Calculated properties

SrInAl2As (space group P3m1) by MACE-MPA-0 (machine-learned potential) → volume 26.4 Å³/atom
Cd2 Cl7 K3 (space group #139) by GGA-PBE → volume 30.2 Å³/atom
Cd3 Mg1 S2 Se2 (space group #35) by PET-OMat-S (machine-learned potential) → volume 27.2 Å³/atom
C2 Ta1 Ti1 (space group #123) by MACE-MPA-0 (machine-learned potential) → volume 10.7 Å³/atom
pyrochlore lutetium stannate by GGA-PBEsol → volume 12.2 Å³/atom
Ag3AsSe3 (space group R3c), +2.25% biaxial strain in the (0001) plane by PET-OMat-S+D3(BJ) (machine-learned potential) → volume 22.5 Å³/atom [experiment: unstrained Ag3AsSe3 (R3c): volume = 23.06 Å³/atom (diffraction)]
Sn2GeSi3N8 (space group Pm), -3% biaxial strain in the (001) plane by SevenNet-l3i5 (machine-learned potential) → volume 12.6 Å³/atom
WFeCo2P2 (space group Pmc21), -4.5% biaxial strain in the (001) plane by MACE-MPA-0 (machine-learned potential) → volume 10.9 Å³/atom
yttrium monotelluride (space group #187) by GGA-PBEsol → volume 28.2 Å³/atom [experiment: YTe (Fm-3m): volume = 28.57 Å³/atom (diffraction)]
C3 Ge4 Si5 (space group #156), at a pressure of 6 GPa by PBE+D3(BJ) → volume 15.9 Å³/atom
trilithium arsenide (space group #194) by GGA-PBE → volume 16.1 Å³/atom [experiment: volume = 16.27 Å³/atom (diffraction)]
Sr2MnCoO6 (space group P4/mmm), -0.8% biaxial strain in the (100) plane by DFT-LDA → volume 10.3 Å³/atom